Simulation summary

Calculations on MoS4Sn (No. 187) with LDA (remark: without LO-TO splitting) yield an ω_max(Γ) of 433 cm⁻¹.

With Stillinger-Weber (force field), we obtain for Hg4Zn4S7Se (P3m1) (-4.5% uniaxial strain along [0001], other dimensions held) (remark: without LO-TO splitting) an ω_max(Γ) of 511 cm⁻¹.

Calculations on PdAuIn8 (C222) with PET-OMat-S (machine-learned potential) (remark: without LO-TO splitting) yield an ω_max(Γ) of 143 cm⁻¹.

With PET-OMAD-S (machine-learned potential), we obtain for CdHgSTe (No. 160) (remark: without LO-TO splitting) an ω_max(Γ) of 256 cm⁻¹.

With PET-OMAD-S (machine-learned potential), we obtain for Br3KSr (No. 127) (remark: without LO-TO splitting) an ω_max(Γ) of 178 cm⁻¹.

With PBEsol, we obtain for CNZr2 (No. 123) (under uniaxial strain of +1.5% in the [100] direction) (remark: without LO-TO splitting) an ω_max(Γ) of 525 cm⁻¹.

With PBE+D3(BJ), we obtain for 2H-Se2W (under biaxial strain of +1% in the (0001) plane) (remark: without LO-TO splitting) an ω_max(Γ) of 303 cm⁻¹. As measured, unstrained Se2W (P63/mmc) has a highest zone-centre phonon of 310 cm⁻¹ (resonant Raman scattering).

Calculations on CaF2 (Fm-3m) (-1% uniaxial strain along [001]) with PBE+D3(BJ) (remark: without LO-TO splitting) yield an ω_max(Γ) of 329 cm⁻¹. Experimentally, unstrained CaF2 (fluorite, Fm-3m) has a highest zone-centre phonon of 320 cm⁻¹ (Raman spectroscopy).